Q: What does PBE give for Br1 Cs1 Ge1 I2 in Pmmm, orthorhombic (under uniaxial strain of +2% in the [100] direction, other dimensions fixed)?
A: The mean distance to the nearest neighbour is 3.162 Å, the shortest distance from Br to its first shell of neighbours is 2.764 Å and the longest distance from Br to its first shell of neighbours is 2.764 Å.

Q: What does PBEsol give for C1 Hf2 P1 Zr1 in R3m, rhombohedral?
A: The energy of formation is -0.8 eV/atom.

Q: What does PBEsol give for Ge1 N2 O1 Si1 in Cm, monoclinic (-1.5% (100) biaxial strain)?
A: The mean electron mass is 0.42 m_e.

Q: What does PBE give for C2 Ge2 Si3 Sn1 in Cm, monoclinic (under uniaxial strain of +2% in the [001] direction, other dimensions fixed)?
A: The density of states within about 0.2 eV of the Fermi level is 0.112 states/eV per atom.

Task: estimate the PBE result for PbSnSeTe in P4/mmm.
Answer: lattice constant a 4.471 Å, lattice constant c 6.315 Å, density 7.003 g/cm³, mean distance to the nearest neighbour 3.157 Å, shortest distance from Pb to its first shell of neighbours 3.157 Å and longest distance from Pb to its first shell of neighbours 3.162 Å

Q: What does PBE give for a sheet of Br6 Ga1 Sb1 (+6% equibiaxial in-plane strain)?
A: The ionization energy is 7.0 eV.

In the lab, GeO2 (P42/mnm) shows a volume of 9.22 Å³/atom (diffraction).
Q: What does PET-OMat-S+D3(BJ) (machine-learned potential) give for beta-quartz GeO2 in P6222?
A: The volume is 17 Å³/atom.

Task: estimate the PBEsol result for Mo2 Nb1 Ta1 in P2/m, monoclinic (ε_[100] = +2.4%, uniaxial).
Answer: volume 16 Å³/atom